Simulation summary

potassium hydrosulfide (P2₁/m)
functional: r2SCAN meta-GGA
average volume per atom: 23.1 Å^3/atom

HoPtGe₂ (Immm)
functional: r2SCAN meta-GGA
average volume per atom: 19.1 Å^3/atom
experiment: volume 19.27 Å³/atom (diffraction)

promethium nitride (Fm3̄m)
functional: r2SCAN meta-GGA
average volume per atom: 16.6 Å^3/atom

Sc₂Ni₄Ga₃ (R3̄m)
functional: r2SCAN meta-GGA
average volume per atom: 14.2 Å^3/atom

Zn₂TeSe (P4̄m2)
functional: r2SCAN+rVV10
average volume per atom: 25.2 Å^3/atom

Na2AgP (Cmcm)
functional: r2SCAN+rVV10
average volume per atom: 21.1 Å^3/atom

Cu₃Si₂ (R3̄m)
functional: r2SCAN meta-GGA
average volume per atom: 12.2 Å^3/atom

AgZn₂AlSe₄ (I4̄2m)
functional: HSE06 hybrid DFT
average volume per atom: 23.9 Å^3/atom

CdAlSbS (R3m)
functional: r2SCAN+rVV10
average volume per atom: 27.0 Å^3/atom

TlMn₂Cl₆ (P3̄1m)
functional: r2SCAN+U+rVV10
average volume per atom: 25.7 Å^3/atom

L21 Fe₂CrAl
functional: r2SCAN meta-GGA
average volume per atom: 12.0 Å^3/atom

LiAuTe (F4̄3m)
functional: r2SCAN meta-GGA
average volume per atom: 22.3 Å^3/atom